## ZrPd2Sb [P63/mmc], (10-10) surface, 3.8 Å film
GGA-PBEsol results
E$_{surf}$: 1.83 J m⁻²

## MgAl2O4 [Cmcm], P substituting for Mg, 16.7% P
HSE06 results
calculated largest eigenvalue gap in the neighborhood of the Fermi level: 2.448 eV
calculated energy separation between the highest filled and lowest empty states: 2.448 eV
total spin moment m$_s$ of the cell: 1 μB
maximum spin magnetic moment on a single atom: 0.263 μB

## Ti$_2$WMoC$_4$ [R3m], (11$\bar{2}$0) facet, d$_{slab}$ = 6.1 Å
r²SCAN results
work function φ: 4.09 eV

## TiTa$_4$Nb$_5$ [P4/mmm], (110) facet, d$_{slab}$ = 9.3 Å
HSE06 results
remark: doubtful: it includes the strain energy of another functional's geometry
E$_{surf}$: 2.28 J m⁻²

## Sc5SnBi4 [I4/m], Ag substituting for Bi, 1 in 12
r2SCAN+SOC results
average DOS within approximately ±0.4 eV of the Fermi level: 0.281 states/eV per atom

## BaNiRuGe2 [I-4m2], (100) surface, 8.1 Å film
SevenNet-l3i5 (machine-learned potential) results
E$_{surf}$: 0.72 J m⁻²

## ZrRu$_3$C [Pm$\bar{3}$m], Ti$_{Zr}$, 1/8 substitution
PET-OMat-S (machine-learned potential) results
energy of substitution: 0.57 eV

## BaAgAsTe3 [P2_1/m, #11], Rb on the Ba site, substitution level 1/4
rev-vdW-DF2 results
calculated energy separation between the highest filled and lowest empty states: 0.000 eV

## Ag$_3$SbTe$_4$ [Pmn2$_1$], Hf$_{Sb}$, 1/4 substitution
BEEF-vdW results
remark: doubtful: it includes the strain energy of another functional's geometry
energy of substitution: -1.55 eV

## GaBN$_2$ [P3m1]
SevenNet-0 (machine-learned potential) results
ΔH$_f$: -0.49 eV atom⁻¹

## Nb$_4$Si$_4$BiSb$_3$ [I4mm]
PET-OMat-S (machine-learned potential) results
mean atomic volume: 18.9 A^3/atom

## Ba$_2$SiSSe$_3$ [P2$_1$/m], neutral Va$_{Ba}$ (11-fold site), pure-element reservoirs, 28-atom supercell
r2SCAN+SOC results
defect formation energy: 7.31 eV

## La$_4$Al$_3$FeC$_4$N$_4$ [I$\bar{4}$2m]
MACE-MPA-0 (machine-learned potential) results
mean atomic volume: 13.2 A^3/atom

## Y$_3$Sc$_7$, slab cut parallel to the (100) plane, slab thickness ca. 8 Å, Miller indices {110} in the underlying cubic lattice, Ti substitution at the outermost Sc positions
HSE06 results
average DOS within approximately ±0.2 eV of the Fermi level: 0.720 states/eV per atom
spin polarisation in the vicinity of the Fermi level: -10.89 %
maximum spin magnetic moment on a single atom: 1.886 μB

## TiNb$_3$C$_2$N$_2$ [R3m], neutral H$_{i}$, 32-atom simulation cell
r²SCAN results
average DOS within approximately ±0.4 eV of the Fermi level: 0.297 states/eV per atom

## Pt$_2$Ni$_5$Ga$_2$ [C2/m], (001) facet, d$_{slab}$ = 11.0 Å
HSE12s results
calculated band gap: 0.00 eV

## Bi$_2$AsTe [R$\bar{3}$m], (10$\bar{1}$0) facet, d$_{slab}$ = 3.9 Å
HSE06 results
remark: doubtful
average DOS within approximately ±0.2 eV of the Fermi level: 0.372 states/eV per atom

## La$_2$GaSi$_5$ [Amm2]
PET-MAD-S 1.6 (machine-learned potential) results
ΔH$_f$: -0.44 eV atom⁻¹

## Sn$_2$S$_3$Te [P3m1], Br$_{S}$ (site 3 of 6), 1/18 substitution
vdW-DF2 results
average DOS within approximately ±0.4 eV of the Fermi level: 0.319 states/eV per atom

## BaRhPt$_2$Ga$_4$ [R$\bar{3}$m], neutral Va$_{Rh}$, pure-element reservoirs, 32-atom supercell
HSE06 results
remark: doubtful: it includes the strain energy of another functional's geometry
defect formation energy: 1.01 eV

## CaAuIn [Pnma], (100) surface, 10.9 Å film
GGA-PBEsol results
average DOS within approximately ±0.2 eV of the Fermi level: 0.517 states/eV per atom

## MgCu2-type ScAl$_2$, Hf$_{Sc}$, 1/8 substitution
r²SCAN results
energy of substitution: 0.13 eV

## IrCu$_3$ [P6$_3$/mmc], (10$\bar{1}$0) facet, d$_{slab}$ = 13.4 Å
optB88-vdW results
work function φ: 5.42 eV

## Mo$_3$Cr$_4$ [I4/mmm], (110) facet, d$_{slab}$ = 8.4 Å
r²SCAN results
average DOS within approximately ±0.2 eV of the Fermi level: 0.891 states/eV per atom

## Pb$_8$Mg$_2$TeS$_5$Se$_4$ [Amm2]
HSE06 results
ΔH$_f$: -0.66 eV atom⁻¹

## Mn$_2$TiCrTe$_6$ [R3], neutral Va$_{Mn}$ (next to 1 Cr and 6 Te), pure-element reservoirs, 30-atom supercell
GGA-PBEsol results
defect formation energy: 0.17 eV

## Y2Cu2O5 [C2/m], (100) surface, 17.2 Å film
HSE06 results
remark: doubtful
work function φ: 4.92 eV

## MnGa$_{12}$ [Im$\bar{3}$], (001) facet, d$_{slab}$ = 11.2 Å
HSE12s results
remark: doubtful: it includes the strain energy of another functional's geometry
E$_{surf}$: 0.44 J m⁻²

## Ag2Se [Pnma]
PBEsol+D3(BJ) results
remark: doubtful: it includes the strain energy of another functional's geometry
ΔH$_f$: 0.03 eV atom⁻¹
lab value: Ag2Se (P212121): formation enthalpy = -43 kJ/mol (298 K, thermochemical tables)

## CuIn$_3$ [P2$_1$/m], (010) facet, d$_{slab}$ = 7.9 Å
HSEsol results
remark: doubtful
average DOS within approximately ±0.2 eV of the Fermi level: 0.390 states/eV per atom

## B1 CaO, Br$_{O}$, 1/16 substitution
MACE-MPA-0 (machine-learned potential) results
energy of substitution: 4.28 eV

## CrMnSe4, neutral Mn-on-Cr antisite in a sheet, 36-atom cell
HSE06 results
total spin moment m$_s$ of the cell: 32 μB
maximum spin magnetic moment on a single atom: 3.628 μB